First-principles data

rhombohedral Hg$_{2}$Mg$_{2}$SeTe$_{3}$ (space group R3m)
functional: MACE-MPA-0 (machine-learned potential)
mean atomic volume: 34 Å3/atom

AgTeS2 (space group Pmn21), -1% biaxial strain in the (010) plane
functional: r2SCAN
mean atomic volume: 25 Å3/atom

monoclinic BiNb$_{2}$N$_{6}$ (space group C2/m)
functional: r2SCAN
mean atomic volume: 14 Å3/atom

monoclinic Al$_{7}$Co$_{2}$Nb$_{2}$Ta (space group Cm)
functional: PBEsol
mean atomic volume: 15 Å3/atom

rhombohedral Nb (space group R$\bar{3}$m)
functional: SevenNet-0 (machine-learned potential)
mean atomic volume: 19 Å3/atom
observed: Nb (Im-3m): volume = 18.07 Å³/atom (diffraction)

orthorhombic PtSi$_{2}$ (space group Pnnm)
functional: rev-vdW-DF2
mean atomic volume: 16 Å3/atom

Ga3Al5PAs7 (space group R3m), at 4.5 GPa
functional: GFN1-xTB (tight binding)
mean atomic volume: 21 Å3/atom

orthorhombic Mo$_{2}$C (space group Pnma)
functional: GAM
mean atomic volume: 12 Å3/atom